| Crystal | Symmetry | System | lab value | Functional | Remark | Result |
|---|---|---|---|---|---|---|
| Ga5P2AsBi2 | C2 | - | - | PET-OMat-S (machine-learned potential) | - | formation energy from the elements -0.16 eV atom⁻¹ |
| GaAl2N3 | Immm | - | GaAl2N3 (alloy, P63mc): band gap 4.87 eV (film, optical transmittance and reflectance) | PBEsol+SOC | - | calculated electronic band gap 2.67 eV |
| ottemannite (Sn2S3) | Pnma | uniaxial ε_[010] = +1.5%, ε⊥ = 0 | - | PBEsol | - | lowest zone-centre optic mode frequency (negative when imaginary) 30.44 cm⁻¹ |
| InGaTe3 | P2_1/m | - | - | rVV10 | without LO-TO splitting | maximum zone-center phonon frequency (no LO-TO splitting) 202 cm⁻¹ |
| CuPdAg4 | C2/m | - | - | r2SCAN | - | lowest zone-centre optic mode frequency (negative when imaginary) 66.08 cm⁻¹ |
| HfRhPt | P6_3/mmc | - | - | HSE12s | - | mean atomic volume 16.2 Å³ per atom |
| InNbO4 | C2/m | - | - | r2SCAN | - | density 5.264 g/cc; mean NN distance 1.940 Å; lattice constant a 13.25 Å; b 3.890 Å; cell length c 6.967 Å; lattice angle β of the conventional cell 107.3 degrees |
| B19 TiAu | Pmma | -1% (100) biaxial strain | TiAu (Pmma): ordered moment 0.15 μB (for Ti, at 2 K, by neutron diffraction, on a polycrystal) | TPSS | - | density of states within about 0.2 eV of the Fermi energy 0.836 states/eV per atom; Fermi-surface average of vF 3.184 10⁵ m/s; spin polarization around the Fermi energy 22.51 %; max. atomic spin moment ms 0.746 μB |